Computed values

Compound, Space group, Case, Functional, Remark, Result, measured
CuSi2P2, Cm, -, r2SCAN, -, net magnetic moment μ 0.00 μ_B/atom, -
Na2Zn2AlAs3, P63mc, -, PBE, -, volume per atom 22.3 Å3/atom, -
Cd2CuCsSe3, Ama2, -, G0W0 with the Wannier-Mott model (from r2SCAN), -, lowest direct excitonic transition energy from G₀W₀ and the Bethe–Salpeter equation 0.34 eV, -
ScBi2KO6, R3, -, r2SCAN, -, highest electromechanical coupling k² of a plate in the thickness-longitudinal mode 9.4 %; maximum d33 over all orientations 10.0 pC/N; maximum longitudinal piezoelectric stress coefficient 1.49 C/m²; peak longitudinal piezo voltage constant g 57.3 mV m/N; hydrostatic piezoelectric strain constant 12.4 pC/N; highest shear piezoelectric constant d of any crystal cut 17.0 pC/N, -
MoMgSr2O6, Fm-3m, -, r2SCAN, -, calculated band gap 2.42 eV, "MoMgSr2O6 (I4/m): band gap 2.7 eV (powder, diffuse reflectance)"
ZnHCl, P212121, -, G0W0 with spin-orbit coupling, -, calculated band gap 7.00 eV, -
ScB3O6, Ibam, -, r2SCAN+rVV10, -, ρ 3.26 g/cm³; energy relative to competing phases 71 meV atom⁻¹; E_coh 6.92 eV/atom, -
NbTa6Ge, Pmm2, -, r2SCAN, -, net magnetic moment μ 0.00 μ_B/atom, -
BiBa2TlO6, Fm-3m, "wavelength: 633, thickness: 200", PBEsol, -, C*ab 0.00; flat-surface solar absorptance 82 %; visible light transmittance of a film 200 nm thick 7 %; width of the energy window where the principal components of Re ε differ in sign 0.00 eV; reflectance difference between polarizations at 633 nm 0 points, -
Al2Cu4Pt, R-3m, -, "r2SCAN, for the best-conducting or the mean polarisation", above a zero of ε1 at 2.70 eV that is too damped to count, energy of the first plasmon for the polarisation of highest conductivity or averaged over polarisations 17.03 eV, -
MgCaAsI, P-3m1, -, HSE06+D3, -, enthalpy of formation -1.38 eV/atom, -
marcasite-type RuTe2, Pnnm, -, r2SCAN, -, slope of wavenumber versus pressure for the highest mode at the Brillouin zone centre 3.63 cm⁻¹ per GPa; mode Grüneisen parameter of the highest-frequency zone-center phonon 1.77; pressure coefficient of the highest-frequency Raman mode 3.03 cm⁻¹ per GPa; lowest mode Grüneisen parameter among Γ-point phonons above 50 cm⁻¹ 0.38; hydrostatic bulk modulus 115 GPa; maximum zone-center phonon frequency without the nonanalytic correction 235 cm⁻¹, "RuTe2 (Pa-3): highest zone-centre phonon 247 cm⁻¹ (single crystal, 80 K, far-infrared reflectance peak)"
LiBO2, P21/c, -, r2SCAN, -, ρ 2.24 g/cm³; E_coh 5.91 eV/atom, density 2.18 g/cm³
Ti2TlC, P63/mmc, -, r2SCAN, -, bulk resistivity at room temperature 12.3 μΩ·cm, -
CuGe2P2, P1, -, r2SCAN, -, net magnetic moment μ 0.00 μ_B/atom, -
SnPtS, Pca21, -, HSE06, -, calculated minimum direct band gap 1.23 eV, -